DFT results

| formula | symmetry | theory | remark | calculated band gap [eV] | expt. |
|---|---|---|---|---|---|
| AgCrSe2 | R3m, rhombohedral | hybrid DFT (HSE06) | - | 1.25 | band gap = 0.5 eV (ordered layered phase, single crystal, optical conductivity from reflectivity) |
| Bi3O2F5 | Pnma | DFT (r2SCAN) | - | 3.86 | - |
| AgPtF5 | C2/c, monoclinic | hybrid DFT (HSE06) | - | 1.34 | - |
| CrSnO2 | R-3m, rhombohedral | r2SCAN+U | - | 0.00 | - |
| Cs2CuBr3 | C2/c, monoclinic | r2SCAN+rVV10 | - | 2.80 | - |
| Fr3KCl4 | Cmmm, orthorhombic | hybrid DFT (HSE06) | - | 5.46 | - |
| C19H30I2N5Rh | P1, triclinic | hybrid DFT (HSE06) | - | 4.38 | - |
| CsPdAlF6 | Pnma | hybrid DFT (HSE06) | - | 3.82 | - |
| Pb2BiTaO6 | R-3, rhombohedral | hybrid DFT (HSE06) | - | 2.84 | - |
| Zr4AlC2Se | P-6m2, hexagonal | DFT (r2SCAN) | - | 0.00 | - |
| TlNiGaO4 | Imma | hybrid DFT (HSE06) | - | 1.86 | - |
| Na2EuGe6O14 | C2 | hybrid DFT (HSE06) | - | 0.56 | - |
| ZnMoN2 | P63mc, hexagonal | GW (G0W0@HSE06) | - | 0.59 | - |
| FrTaTeO6 | P312, trigonal | hybrid DFT (HSE06) | - | 3.72 | - |
| FeN2 | Pnnm, orthorhombic | hybrid DFT (HSE06) | - | 0.00 | - |
| C14H8Cl4N2OS | P-1, triclinic | hybrid DFT (HSE06) | - | 3.80 | - |
| C4H5N3O5 | P-1, triclinic | hybrid DFT (HSE06) | - | 3.61 | - |
| NaVO2F2 | P21, monoclinic | GW (G0W0@r2SCAN) | - | 4.56 | - |
| KLi6ZrO6 | R-3m | hybrid DFT (HSE06) | - | 0.00 | - |
| Cs4CdF6 | R-3c, rhombohedral | hybrid DFT (HSE06) | - | 6.73 | - |
| C8H4N4S2 | P21/c, monoclinic | hybrid DFT (HSE06) | - | 2.69 | - |
| SrAuSi2 | P21/m | DFT (r2SCAN) | - | 0.00 | - |
| AgInF6 | R-3 | hybrid DFT (HSE06) | - | 2.85 | - |
| Nb2Te | P4/nmm, tetragonal | hybrid DFT (HSE06) | - | 0.00 | - |
| YAsO3 | R3m, rhombohedral | hybrid DFT (HSE06) | - | 5.55 | - |
| C6H8CaN2O8S2 | P-1 | hybrid DFT (HSE06) | - | 3.54 | - |
| Rb3HfF7 | Cm, monoclinic | hybrid DFT (HSE06) | - | 8.05 | - |
| HoMg | Pm-3m | DFT (r2SCAN) | 4f levels left out | 0.00 | - |
| WO3 | P63cm | hybrid DFT (HSE06) | - | 3.31 | WO3 (P21/c): band gap = 2.7 eV |
| CaAcSnN3 | Pmmn | hybrid DFT (HSE06) | - | 1.58 | - |
| La2CuFeO6 | R-3 | hybrid DFT (HSE06) | - | 1.40 | - |
| Tb2Co3Ga9 | Cmcm, orthorhombic | DFT (r2SCAN) | 4f levels left out | 0.00 | - |